blödite (Na2Mg(SO4)2·4H2O): calculated and measured properties

Bulk modulus. Calculations give 42 GPa with r2SCAN+rVV10 and 37.7 GPa with DFT (r2SCAN). Measurements give 36 GPa (by x-ray diffraction under pressure, on a single crystal).